Simulation summary

revPBE+D3(BJ) run on GaIn3P4 (Amm2), atomic ordering with Amm2 symmetry finished: atomic volume = 24.0 Å³ per atom
GW (G₀W₀@PBE) run on delafossite CuO2Sc (R-3m) finished: computed lowest direct band-gap energy E_dir = 3.630 eV; vs experiment: optical gap 3.88 eV (3-layer polytype, powder, UV-vis absorption spectra)
PBE run on MoW (R3) finished: cell length a = 7.155 Å, c lattice constant = 8.760 Å, density ρ = 14.35 g cm⁻³, average distance from each atom to its closest neighbor = 2.603 Å, shortest W–neighbor distance in the first coordination shell = 2.528 Å, maximum distance from W to its first-shell neighbors = 3.106 Å
HSE06@PBE run on GeO8Si3 (C2/m), -0.8% (001) biaxial strain finished: computed lowest direct band-gap energy E_dir = 6.090 eV
PBEsol run on B4Cr4FeMn (P4/m), under uniaxial strain of +1.5% in the [001] direction finished: cell length a = 5.426 Å, c lattice constant = 2.922 Å, density ρ = 6.988 g cm⁻³, average distance from each atom to its closest neighbor = 2.021 Å, shortest B–neighbor distance in the first coordination shell = 1.800 Å, maximum distance from B to its first-shell neighbors = 1.800 Å
r2SCAN run on 2H-GaP finished: elastic stiffness constant C13 = 38.83 GPa, elastic stiffness constant C33 = 198.7 GPa, elastic stiffness constant C44 = 45.34 GPa, Poisson's ratio νH in the Hill approximation = 0.245, Vickers hardness HV from an empirical formula = 8.353 GPa, aggregate compressional wave velocity VP = 6.349 km s⁻¹; vs experiment: GaP (F-43m): Poisson's ratio 0.31 (single crystal), longitudinal speed of sound 6.32 km/s (298 K); GaP (zinc-blende, F-43m): Knoop hardness 950 kgf/mm²
HSE06 run on CdO4SnZn (Pmma) finished: computed lowest direct band-gap energy E_dir = 2.040 eV
r2SCAN run on NbO4Y (P2_1), under uniaxial strain of +2.25% in the [001] direction finished: electron effective mass = 1.89 mₑ
PBEsol run on NbO6Sr2Ti (P4/mmm) (remark: without LO-TO splitting) finished: highest phonon wavenumber at q = 0 (without LO–TO splitting) = 749 cm⁻¹
revPBE run on cubic CsGeI3 finished: computed lowest direct band-gap energy E_dir = 0.298 eV; vs experiment: CsGeI3 (R3m): band gap 1.6 eV
PBEsol run on wurtzite BeTe (P6_3mc), -2.25% biaxial strain in (0001), no Poisson relaxation finished: minimum optical phonon frequency ω_min at the Γ point (imaginary modes negative) = 64.78 cm⁻¹, mean clamped-ion dielectric constant = 7.611; vs experiment: unstrained BeTe (F-43m): electronic permittivity 6.9
LDA run on BaMg2Bi2 (P-3m1), +2.4% uniaxial strain along [0001] finished: strain energy per atom = 3.103 meV per atom, uniaxial normal stress (compression negative) = 1.292 GPa
RPBE run on MgSe2Zn (R3m) finished: atomic volume = 27.0 Å³ per atom
r2SCAN run on NiHg4 (Im-3m), at 4.5 GPa finished: atomic volume = 21.4 Å³ per atom
r2SCAN run on C2MoSi (P6_3mc) (remark: without LO-TO splitting) finished: highest phonon wavenumber at q = 0 (without LO–TO splitting) = 780 cm⁻¹
WC run on InN (Fm-3m), on the lattice of YN (remark: doubtful) finished: electronic density of states near the Fermi level (within about 0.2 eV) = 0.102 states/eV per atom
r²SCAN+rVV10 run on AuCu2Sn (Amm2) (remark: doubtful: it includes the strain energy of another functional's geometry) finished: formation energy per atom = 0.03 eV per atom
r2SCAN run on Hf2W (Cmmm) finished: electronic density of states near the Fermi level (within about 0.2 eV) = 1.265 states/eV per atom
LDA run on GaInO6Sc2 (P-3m1), +2% biaxial strain in (0001), no Poisson relaxation finished: strain energy per atom = 13.48 meV per atom, direction-averaged in-plane stress σip (positive for tension) = 9.007 GPa
PBE+D3(BJ) run on S3SeW2 (P3m1), under uniaxial strain of +2% in the [11-20] direction finished: avg. transverse strain εT = -0.341 %
HSEsol run on SnSSe, sheet finished: E_vac − E_VBM = 6.79 eV
MACE-MPA-0 (machine-learned potential) run on O3TiV (R3c) finished: atomic volume = 10.9 Å³ per atom
PBEsol run on ReV2WZr2 (C2/m) finished: bulk elastic modulus = 203 GPa
vdW-DF-cx run on AlInO3 (I4/mcm) finished: electron effective mass = 0.21 mₑ
PBEsol run on bronze-phase O2Ti, +1.5% (001) biaxial strain finished: atomic volume = 12.1 Å³ per atom; vs experiment: unstrained O2Ti (P42/mnm): volume 10.41 Å³/atom (diffraction)
r2SCAN run on Ge2In6O9V (I4/mmm) finished: computed band gap on the k-point mesh, which may exceed the true gap (0 if below 0.1 eV) = 0.00 eV
PBE run on AlAuO12Sb4 (P2/m), -0.8% (010) biaxial strain finished: maximum distance from O to its first-shell neighbors = 2.224 Å, ε⊥ (normal to the (010) plane) = 0.748 %
r2SCAN run on 3R-AlCuO2, -0.8% (0001) biaxial strain (remark: doubtful) finished: reciprocal of the direction-averaged inverse hole effective mass = 2.208 mₑ; vs experiment: unstrained AlCuO2 (delafossite 3R, R-3m): hole mass 0.6 m_e (single crystal, in the basal plane, 300 K, ARPES)
LDA run on Al2SSe, 2D sheet finished: reciprocal of the direction-averaged inverse hole effective mass = 2.695 mₑ
LDA (VWN) run on SnWS3Se (P3m1) finished: computed band-gap energy = 0.00 eV
PBEsol run on tetragonal KNbO3, under uniaxial strain of +2.4% in the [100] direction finished: c lattice constant = 4.027 Å, density ρ = 4.612 g cm⁻³, average distance from each atom to its closest neighbor = 2.109 Å, shortest K–neighbor distance in the first coordination shell = 2.781 Å, maximum distance from K to its first-shell neighbors = 2.929 Å, avg. transverse strain εT = -0.566 %; vs experiment: unstrained KNbO3 (rhombic, Amm2): density 4.64 g/cm³; unstrained KNbO3 (tetragonal, P4mm): a = 3.997, c = 4.064 Å (phase above 224 C)
PBEsol run on NZr (P6_3/mmc), -1.5% (0001) biaxial strain (remark: without LO-TO splitting) finished: highest phonon wavenumber at q = 0 (without LO–TO splitting) = 644 cm⁻¹